Simulation summary

Q: What does r2SCAN meta-GGA give for TaTiW2 [Fm-3m, cubic]?
A: The volume is 16.4 Å³ per atom.

Task: estimate the DFT (PBEsol) result for Sc6FeAg2 [Amm2] (+0.8% biaxial strain in the (010) plane).
Answer: volume 20.2 Å³ per atom

In the lab, C5FeO5 (C2/c) shows a volume of 16.01 Å³/atom (diffraction).
Task: estimate the r2SCAN+D3(BJ) result for C5FeO5 [C2/c, monoclinic].
Answer: volume 15.0 Å³ per atom

In the lab, Ba3CaO9Ru2 (P63/mmc) shows a volume of 14.64 Å³/atom (diffraction).
Task: estimate the DFT-LDA result for Ba3CaO9Ru2 [P-3m1, trigonal].
Answer: volume 13.2 Å³ per atom